| Compound | Symmetry | Case | Theory | Volume [Å³/atom] | measured |
|---|---|---|---|---|---|
| SrPtPb | P2₁3 | - | DFT (PBEsol) | 29.4 | - |
| rutile (titanium dioxide) | - | - | DFT (r2SCAN) | 10.5 | volume 10.40 Å³/atom (diffraction) |
| Ba2CuO3 | Immm | +1.2% biaxial strain in the (001) plane | DFT (PBEsol) | 16.8 | - |
| LaCoIr | Imma | at 10 GPa | DFT (PBEsol) | 16.1 | - |
| Li3SeH | Pm-3m | +0.5% biaxial strain in the (111) plane | DFT (PBEsol) | 12.2 | - |
| C₂H₈N₆NiS₂ | P2₁/c | at 4 GPa | rVV10 | 8.8 | C2H8N6NiS2 (P21/c) at ambient pressure: volume 10.35 Å³/atom (293 K, diffraction) |
| Zr3VSi4C8 | P1 | - | DFT (PBEsol) | 12.1 | - |
| ZrTiGe | P-62m | at 15 GPa | vdW-DF2 | 17.8 | - |
| ordered FeSbSe₀.₇₅S₀.₂₅ | P1 | at 5 GPa | DFT (PBEsol) | 16.5 | - |
| MgSrCaFeO₆ | F-43m | - | OFR2 | 12.5 | - |
| SrCaFeSnO6 | F-43m | - | DFT (PBEsol) | 11.9 | - |
| Ti₅Mo₄Ir | P4/mmm | - | hybrid DFT (HSE06) | 15.3 | - |
| Y₆As₂Sb₃Bi | C2/m | -1% biaxial strain in the (001) plane | PET-OMAD-S (machine-learned potential) | 26.9 | - |
| K₂I₃BrF₂ | I4mm | - | PET-MAD-S 1.6 (machine-learned potential) | 31.9 | - |
| Ta₆NiPt | Pm-3 | - | r2SCAN+rVV10 | 16.6 | - |
| Ni₂CoAl₄ | P4/mmm | - | MS1 | 13.1 | - |
| TiPt₂Ni | I4/mmm | - | DFT (r2SCAN) | 14.0 | - |
| NbRuCoAl | Pmmm | - | PET-OMat-S (machine-learned potential) | 14.2 | - |
| Ta4HfW5 | P4/mmm | - | DFT (r2SCAN) | 17.1 | - |
| CaPt₃CuB | P6/mmm | - | OFR2 | 15.4 | - |
| Nb₂SC MAX phase | - | - | DFT (PBEsol) | 13.4 | - |
| ordered Rh₅Sn₀.₅Ge₂.₅ | Pm | +3% biaxial strain in the (001) plane | DFT (r2SCAN) | 14.8 | - |
| NbMo₂S₃Se₃ | P3m1 | -1% uniaxial strain along [1-100] | r2SCAN+D3(BJ) | 19.4 | - |
| RuRhNiCu | Cmm2 | - | DFT (r2SCAN) | 12.7 | - |
| NiCu₆Zn | P4/mmm | +1.5% biaxial strain in the (001) plane | SevenNet-0 (machine-learned potential) | 12.0 | - |
| SrCuGe | P6₃/mmc | - | DFT (PBEsol) | 22.8 | - |
| YGe2 | I41/amd | - | DFT (PBEsol) | 21.1 | - |
| Mg₂Nb₂O₇ | C2/m | - | DFT (PBEsol) | 13.4 | - |
| MnPtNi₂ | P4/mmm | at 2.5 GPa | CHGNet 0.3.0 (machine-learned potential) | 12.4 | - |
| BaAl₂TiO₆ | R-3 | R-3 order with 33% unlike pairs | DFT (PBEsol) | 13.7 | - |
| Ru4Co2MnNi | Amm2 | - | PET-OMat-S (machine-learned potential) | 12.2 | - |
| Ca₂PdH₄ | I4/mmm | - | SOGGA11 | 13.1 | - |